DFT results

Compound; Space group; Case; Theory; Remark; Result; lab value
Ti2Ni (100) surface; I4/mcm, #140; 11.9 Å slab; DFT-r2SCAN; -; E_surf 2.23 J/m²; -
TiCoPtAl; R3m, #160; Nb_Ti defect, 1 out of 8; PBEsol+DMFT; -; "highest long-lived on-site d-electron moment in the paramagnetic (PM) phase 1.292 μB; maximum short-time (τ = 0) d-shell moment 1.707 μB"; -
orthorhombic CuGeO3; Pmma, #51; -; HSE06+D3(BJ); not the ground state; calculated band gap 3.04 eV; optical gap = 3.5 eV (roughly, at an unstated temperature, from the absorption edge)
Sc6Au5Ag; Cmmm, #65; -; DFT-r2SCAN; -; "lattice parameter along the a axis 4.781 Å; cell length b 14.48 Å; c lattice constant 6.748 Å; ρ_calc 9.683 g/cm³; average distance from each atom to its closest neighbor 2.859 Å; minimum distance between any two atoms 2.813 Å"; -
BaRu2BP; I4mm, #107; neutral O_i defect, supercell of 25 atoms; N12; -; N(E) within ~0.4 eV of EF 0.308 states/eV per atom; -
2H-NbS2; -; Ce_Nb defect, 25% Ce doping; r2SCAN+D3(BJ); -; N(E) within ~0.4 eV of EF 0.620 states/eV per atom; -
B2 RhGa; -; neutral V_Rh defect, 32-atom supercell, Rh-rich conditions; DFT-r2SCAN; -; defect formation enthalpy ΔHf 1.18 eV; -
Hf3AlCN; P-3m1, #164; B_C defect, 1 out of 8; DFT-r2SCAN; -; "lattice parameter along the a axis 3.245 Å; c lattice constant 19.52 Å; average distance from the dopant site to its 6 nearest neighbors 2.305 Å; atomic volume change ΔΩ/Ω0 0.582 %"; -